DFT results

r²SCAN gives N3 Sc1 Ti2 (space group I4/mmm) a V/N of 10.1 Å³/atom.
r²SCAN gives CaNiRuB2 (space group C2/c) a V/N of 13.4 Å³/atom.
r²SCAN+rVV10 gives NbMo5 (space group Cmmm) a V/N of 15.9 Å³/atom.
r²SCAN+rVV10 gives Ir2 La3 Zn3 (space group Cmcm) a V/N of 22.3 Å³/atom.
r²SCAN+U predicts that Cu1 Mg1 O8 S2 (space group P2_1/c) has a V/N of 11.5 Å³/atom.
r²SCAN+rVV10 predicts that Bi3 Cs1 Hg1 (space group Cmcm) has a V/N of 36.6 Å³/atom.
r²SCAN predicts that Sc3Ru2Ge3 (space group Cmcm) has a V/N of 17.7 Å³/atom.
r²SCAN+rVV10 gives Bi3 La4 Se1 (space group P2/c) a V/N of 34.3 Å³/atom.
HSE06 gives Mg1 O3 Sn1 (space group Pna2_1) a V/N of 10.8 Å³/atom.
HSE06 predicts that As1 P1 Si1 Zn1 (space group I2_12_12_1) has a V/N of 20.3 Å³/atom.
r²SCAN+rVV10 predicts that CaB2C6 (space group Fmm2) has a V/N of 11.3 Å³/atom.
r²SCAN+rVV10 gives Bi1 O5 Rb1 Sr2 (space group P2_1/c) a V/N of 17.5 Å³/atom.
r²SCAN gives CrMnB3 (space group Cmcm) a V/N of 8.0 Å³/atom.
r²SCAN+rVV10 predicts that AuBi2 (space group Pa-3) has a V/N of 27.8 Å³/atom.
r²SCAN+U predicts that RbTlTe (space group Pnma) has a V/N of 40.8 Å³/atom.
rev-vdW-DF2 gives Ba2TeF2 (space group I4/mmm) a V/N of 26.5 Å³/atom.
r²SCAN predicts that Al1 Ca2 Cr1 O5 (space group Ima2) has a V/N of 11.7 Å³/atom.
r²SCAN gives Ca1 O3 Sb1 (space group R3) a V/N of 13.9 Å³/atom.
r²SCAN predicts that Se3 Tb2 (space group Pnma) has a V/N of 24.7 Å³/atom.
r²SCAN+rVV10 gives Hf2NbIn (space group P4/mmm) a V/N of 20.6 Å³/atom.
r²SCANh predicts that S2 Te1 Zn3 (space group Cc) has a V/N of 22.3 Å³/atom.
HSE06+D3 predicts that As1 Bi1 S3 (space group Pnma) has a V/N of 22.1 Å³/atom.
r²SCAN predicts that NbNi4 (space group Imma) has a V/N of 11.8 Å³/atom.
r²SCAN gives Pd1 Pt2 Sb2 (space group R-3m) a V/N of 19.9 Å³/atom.
r²SCAN predicts that Nd3 O6 Sc1 (space group R-3) has a V/N of 15.7 Å³/atom.
r²SCAN predicts that K1 Li1 S1 (space group P6_3/mmc) has a V/N of 22.7 Å³/atom.
When Sb2 Th1 (P4/nmm) is measured, the volume is 28.97 Å³/atom (diffraction). r²SCAN+rVV10 gives Sb2 Th1 (space group P4/nmm) a V/N of 29.5 Å³/atom.
r²SCAN+rVV10 gives As1 Mn1 Ni6 (space group Fm-3m) a V/N of 11.1 Å³/atom.
Measurements on CuMoO4 (P-1) find a volume of 11.13 Å³/atom (diffraction). r²SCAN predicts that CuMoO4-III has a V/N of 11.1 Å³/atom.
r²SCAN+rVV10 gives NaInCl4 (space group P2/c) a V/N of 24.7 Å³/atom.
r²SCAN+rVV10 predicts that Ca6 O8 Sn1 (space group Fm-3m) has a V/N of 14.2 Å³/atom.
r²SCAN+U gives Ba3 Fe1 Nb2 O9 (space group C2/m) a V/N of 13.9 Å³/atom.